Simulation summary

According to PBEsol, FePd₂ (space group Pnma, orthorhombic) has a crystal density of 10.81 g/cc, an avg. NN distance rNN of 2.625 Å, an a-axis lattice constant of 5.359 Å, a unit-cell edge length b of 3.847 Å, a c-axis lattice parameter of 8.003 Å and an average nearest-neighbor distance at the 12-coordinate Fe site of 2.686 Å.

According to r²SCAN, LaMnRuP₂ (space group C2, monoclinic) has a mean atomic volume of 16.9 Å³ per atom.

At the r2SCAN+D3(BJ) level, Sc₃CuO (space group P4/mbm, tetragonal) shows an E_f of -1.45 eV per atom.

At the MACE-MPA-0 (machine-learned potential) level, PtCu6Al7 (space group P2/m) (remark: doubtful: it relaxed to a cell whose proportions differ from the given one's by over 8%) shows an incompressibility of 128 GPa.

According to MACE-MPA-0 (machine-learned potential), BaCa2Sn (space group Cmcm) (remark: doubtful: it relaxed to a cell whose proportions differ from the given one's by over 8%) has an E_f of -0.47 eV per atom.

According to BEEF-vdW, Sc₃Au₂Hg (space group P4/mmm, tetragonal) has a DOS near EF (about ±0.2 eV) of 0.870 states/eV per atom.

According to r²SCAN, RuNi₂Ga (space group P4/mmm, tetragonal) (keeping the FeNi₂Ga lattice) (remark: doubtful) has a largest on-site spin moment of 0.915 μ_B.

According to PET-OMAD-S (machine-learned potential), Sn₂Ge₅Se₇ (space group R3̄m, rhombohedral) has a polycrystalline shear modulus in the Voigt-Reuss-Hill approximation of 29.72 GPa, a Hill Young's modulus EH of 76.70 GPa, a C11 of 96.96 GPa, a C12 of 29.72 GPa, a C13 of 52.26 GPa and a C33 of 87.73 GPa.

At the BEEF-vdW level, Pb₂OSe (space group P4/nmm, tetragonal) (remark: doubtful) shows an electron band mass of 0.42 m0.

According to AM05, CsLuCl2Br2 (space group R3m) (at 1.5 GPa) (remark: doubtful) has an electron band mass of 1.52 m0.

According to WC, BaPtGe2 (space group R-3m) has a DOS near EF (about ±0.2 eV) of 0.385 states/eV per atom and an average electron speed at the Fermi level of 5.774 10⁵ m/s.

At the r²SCAN level, NbCo4Al3 (space group I4/mmm) (+2% biaxial strain in the (001) plane) shows a theoretical Eg of 0.00 eV.

At the r²SCAN level, PbGe₉ (space group I4̄m2, tetragonal) (biaxial ε∥ = +0.5%, (100) plane) shows a c-axis lattice parameter of 29.31 Å, a crystal density of 5.800 g/cc, an avg. NN distance rNN of 2.500 Å, a shortest bond length from Pb to its first coordination sphere of 2.673 Å, a largest Pb–ligand distance in the first coordination shell of 2.674 Å and a relative change in the (100) interplanar spacing of -0.308 %.

According to HSE06, UPdGe (space group P6̄2m, hexagonal) has a net magnetic moment μ of 0.93 μ_B/atom.

At the r²SCAN level, CoInPd₄ (space group Pm, monoclinic) shows a theoretical Eg of 0.00 eV.

At the SevenNet-0 (machine-learned potential) level, Co₂Ru₂NiAg (space group Amm2, orthorhombic) shows an incompressibility of 190 GPa.

At the r²SCAN level, Y₃Co₇Ru₂ (space group R3̄m, rhombohedral) shows a DOS near EF (about ±0.4 eV) of 0.817 states/eV per atom, a spin polarisation near the Fermi level of -44.67 % and a largest on-site spin moment of 1.801 μ_B.

At the HSE06 level, Zr6MoWN12 (space group Cm) (+1.5% uniaxial strain along [010], other dimensions held) shows a theoretical lowest direct band-gap energy E_dir of 2.804 eV.

At the vdW-DF-cx level, Zr3Ta4C7 (space group R3m) (-4.5% biaxial strain in the (0001) plane) shows a theoretical Eg of 0.00 eV.

According to r2SCAN+D3(BJ), CH₇In₃O (space group P1̄, triclinic) has an E_f of 0.20 eV per atom.

According to HSEsol, La₃Al₂In₄ (space group C2/m, monoclinic) has a theoretical Eg of 0.00 eV.

According to LDA, NaC (space group P6̄m2, hexagonal) has an E_f of 2.34 eV per atom. Experiment gives Na2C2 (I41/acd) a formation enthalpy of 4.1 kcal/mol.

According to PET-MAD-S 1.6+D3(BJ) (machine-learned potential), Bi₄SeSTe₄ (space group C2/m, monoclinic) (C2/m-ordered, unlike-pair fraction 67%) has a relative energy E_rel (reference: Pm ordering) of -0.003 meV atom⁻¹.

At the LAK level, Mg2Cu4SiGeS6Se2 (space group Cm) (at 15 GPa) shows an electron band mass of 0.46 m0.

According to r²SCAN, yuanjiangite (AuSn) (biaxial ε∥ = +2%, (0001) plane) has a mean atomic volume of 23.7 Å³ per atom. Experiment gives unstrained AuSn (P63/mmc) a volume of 22.35 Å³/atom (diffraction).

At the r²SCAN level, CoPt₂Pd₂ (space group I4/mmm, tetragonal) (under 15 GPa) shows a DOS near EF (about ±0.2 eV) of 0.869 states/eV per atom, a spin polarisation near the Fermi level of -53.27 % and a largest on-site spin moment of 2.228 μ_B.

According to HSE06, HfZrSnS₆ (space group R3̄, rhombohedral) (keeping the HfTiSnS₆ lattice) has a theoretical Eg of 1.31 eV.

According to revTPSS, CaPdSn₆ (space group P4/mmm, tetragonal) has an E_f of -0.30 eV per atom.

At the r2SCAN-L level, B2PSb (space group P3m1) (remark: doubtful: it includes the strain energy of another functional's geometry) shows an E_f of 0.11 eV per atom.

At the AM05 level, CdIn7 (space group Fm-3m) (remark: doubtful) shows a DOS near EF (about ±0.2 eV) of 0.365 states/eV per atom.

At the PBEsol level, In3GaAs2Sb2 (space group Pmm2) shows an E_f of -0.13 eV per atom.

At the GFN1-xTB (tight binding) level, In₂Ga₃P₅ (space group Cm, monoclinic) (-1.2% uniaxial strain parallel to [010]) shows an E(ε) − E(0) of 1.010 meV atom⁻¹ and a tension-positive uniaxial stress of -1.147 GPa.